First-principles data

According to hybrid DFT (HSE06), monoclinic LuSbO4 (P2_1/c) has a theoretical Eg^dir of 4.44 eV, a volumetric mass density of 8.20 g/cm^3 and an energy relative to competing phases of -64 meV per atom. At the r2SCAN+rVV10 level, rhombohedral ZnGaAsS (R3m) shows a theoretical Eg^dir of 1.24 eV. According to hybrid DFT (HSE06), monoclinic Sr2CdBr6 (P2_1/c) has a theoretical Eg^dir of 4.67 eV. According to hybrid DFT (HSE06), monoclinic strontium selenate (P2_1/c) has a theoretical Eg^dir of 6.03 eV. According to hybrid DFT (HSE06), orthorhombic barium metatantalate (Pbam) has a theoretical Eg^dir of 5.11 eV, a theoretical fundamental gap including spin–orbit effects of 4.45 eV, a volumetric mass density of 7.92 g/cm^3 and an energy relative to competing phases of 7 meV per atom. Measurements on BaTa2O6 (hexagonal, P6/mmm) find a density of 7.65 g/cm³ (experimental density). Measurements on BaTa2O6 (orthorhombic) find a band gap of 4.1 eV. Measurements on BaTa2O6 (tetragonal, P4/mbm) find a band gap of 3.8 eV. At the hybrid DFT (HSE06) level, defect chalcopyrite mercury thiogallate shows a theoretical Eg^dir of 2.66 eV. Experimentally, it has a smallest direct gap of 2.84 eV. According to hybrid DFT (HSE06), monoclinic LiZnGaSe3 (Cm) has a theoretical Eg^dir of 2.48 eV and a theoretical fundamental gap including spin–orbit effects of 2.40 eV. According to hybrid DFT (HSE06), monoclinic Ga3AlN4 (Cm) has a theoretical Eg^dir of 3.73 eV. Experimentally, Ga3AlN4 (alloy, P63mc) has a band gap of 3.95 eV (film, 106 nm, 300 K, spectroscopic ellipsometry). At the r2SCANh level, K2Zn6O7 (P42/mnm) shows a theoretical Eg^dir of 2.30 eV, a volumetric mass density of 5.00 g/cm^3 and an energy relative to competing phases of 6 meV per atom. According to DFT (r2SCAN), monoclinic K2CeCu2S4 (C2/m) has a theoretical Eg^dir of 0.41 eV. At the hybrid DFT (HSE06) level, CuHg2InSe4 (Cm) shows a theoretical Eg^dir of 0.24 eV, a volumetric mass density of 6.85 g/cm^3 and an energy relative to competing phases of 24 meV per atom. According to hybrid DFT (HSE06), rhombohedral HgIn4P4S (R3m) has a theoretical Eg^dir of 1.13 eV, a theoretical fundamental gap including spin–orbit effects of 1.08 eV, a volumetric mass density of 5.26 g/cm^3 and an energy relative to competing phases of 6 meV per atom. At the DFT (r2SCAN) level, α-boron trioxide shows a theoretical Eg^dir of 7.59 eV. According to hybrid DFT (HSE06), orthorhombic BaFeN2 (Cmce) has a theoretical Eg^dir of 1.75 eV. According to r2SCAN0, monoclinic Ba5Si8O21 (C2/c) has a theoretical Eg^dir of 7.39 eV, a volumetric mass density of 3.92 g/cm^3 and an energy relative to competing phases of 4 meV per atom. In experiments on Ba5Si8O21 (C2/c), the density is 3.93 g/cm³ (Eu-doped). According to hybrid DFT (HSE06), chalcopyrite zinc silicon arsenide has a theoretical Eg^dir of 1.74 eV. As measured, it has a smallest direct gap of 2.13 eV (chalcopyrite, 298 K). According to hybrid DFT (HSE06), hexagonal GaAlTe2 (P-6m2) has a theoretical Eg^dir of 2.11 eV, a volumetric mass density of 4.34 g/cm^3 and an energy relative to competing phases of 15 meV per atom. According to r2SCAN+U, monoclinic Cu2ScO4 (C2/c) has a theoretical Eg^dir of 0.94 eV. According to DFT (r2SCAN), monoclinic Ho4CdS7 (Cm) (remark: 4f levels left out) has a theoretical Eg^dir of 1.88 eV. According to DFT (r2SCAN), orthorhombic Mg3CdSe4 (Pmn2_1) has a theoretical Eg^dir of 2.73 eV. At the hybrid DFT (HSE06) level, orthorhombic BaNi2F6 (Pnma) shows a theoretical Eg^dir of 6.33 eV and a theoretical fundamental gap including spin–orbit effects of 6.30 eV. According to hybrid DFT (HSE06), Cd5SeS4 (R3m) has a theoretical Eg^dir of 1.71 eV. At the hybrid DFT (HSE06) level, tetragonal BaCdPF (P4/nmm) shows a theoretical Eg^dir of 1.86 eV, a volumetric mass density of 5.52 g/cm^3 and an energy relative to competing phases of 7 meV per atom. According to DFT (r2SCAN), ThZnAsN (P4/nmm) has a theoretical Eg^dir of 0.66 eV.